First-principles data

We ran PET-OMat-S (machine-learned potential) on FeCoB₂ [No. 31] and found that its B0 is 276 GPa.
When the (010) face of PdAuSn₈ [No. 21] (17.6 Å film) is calculated with DFT-PBEsol (remark: doubtful: it includes the strain energy of another functional's geometry), the surface energy σ is 0.51 J/m2.
When the (11-20) face of wurtzite boron phosphide (11.2 Å film) is calculated with PBE+D4, the surface energy σ is 2.12 J/m2.
When a neutral Nb vacancy in NbMoSe4 [P-6m2] (24-atom cell, from the pure elements) is calculated with rev-vdW-DF2, the formation energy is 4.12 eV.
When TaNO [C2/m] is calculated with DFT-PBEsol, the calculated smallest direct gap is 2.434 eV. In experiments on it, the smallest direct gap is 2.59 eV (powder, optical).
When TaNb₂C₃ [No. 71] is calculated with DFT-PBE, the formation energy from the elements is -0.65 eV/atom.
When Na₄AgAu₃Te₂Se₂ [No. 42] is calculated with DFT-PBE, the calculated band gap is 0.00 eV.
We ran DFT-r2SCAN on rock-salt titanium carbide and found that its D(E) averaged from about 0.2 eV below to about 0.2 eV above EF is 0.129 states/eV per atom.
We ran DFT-PBEsol on a Te-on-As substitution in chalcopyrite magnesium silicon arsenide (1 in 16) and found that its calculated largest energy gap near the Fermi level is 0.985 eV and its calculated highest occupied to lowest unoccupied eigenvalue gap is 0.000 eV. In the lab, undoped MgSiAs2 (I-42d) shows an optical gap of 1.83 eV (at an unstated temperature).
We ran DFT-PBE on a neutral As-on-Ga antisite defect (site 3 of 5) in In₂Ga₅As₇ [No. 1] (28-atom cell) and found that its highest spin magnetic moment among all atomic sites is 0.007 Bohr magnetons.
When the (010) face of alumotantite (aluminum tantalate) (11.3 Å film) is calculated with DFT-PBEsol, the E_vac − E_VBM is 7.12 eV.
When a neutral Al vacancy defect (site 2 of 2) in Al₄C₃ (aluminum carbide) [No. 12] (under +1.2% of biaxial strain in the (11-20) plane, 28-atom cell) is calculated with DFT-PBEsol (remark: doubtful), the total spin magnetic moment of the cell is 0.207 Bohr magnetons and the highest spin magnetic moment among all atomic sites is 0.078 Bohr magnetons.